Computed values

compound	symmetry	system	functional	remark	cell volume per atom [A^3/atom]	experiment
monoclinic Ga₂In₂S₃Se	Cm	-	SevenNet-0+D3(BJ) (machine-learned potential)	-	24.7	-
monoclinic HSbS₂	C2/m	-	HSE06+D3(BJ)	-	19.6	-
monoclinic ZnSbAs₂	Cm	-	GGA-PBEsol	-	21.7	-
hexagonal silver aluminum oxide	P6₃/mmc	-	GGA-PBEsol	-	11.0	volume 11.09 Å³/atom (diffraction)
orthorhombic ordered Ta₀.₅Nb₀.₅Bi	Pmm2	-2% biaxial strain in the (010) plane	HSE06	-	22.1	-
tetragonal V₂LuYSe₈	I-4	-	r²SCAN-L	-	24.8	-
MgHg2Zn3S6	P3m1	at 2 GPa	r²SCAN	-	21.5	-
tetragonal ordered Hg₀.₅Zn₀.₅Te	P-4m2	-3% biaxial strain in the (001) plane	PET-OMat-S (machine-learned potential)	-	32.2	-
1T-hafnium disulphide	P-3m1	at 2 GPa	LDA	-	19.8	-
MgLaCu2Al	I-4m2	-	r²SCAN	-	19.8	-
tetragonal Cu₂Mo₃	I4/mmm	-	SevenNet-l3i5 (machine-learned potential)	doubtful: it relaxed to a cell whose proportions differ from the given one's by over 8%	14.6	-
rhombohedral Al₃VZr₂	R-3m	-	r²SCAN	-	17.7	-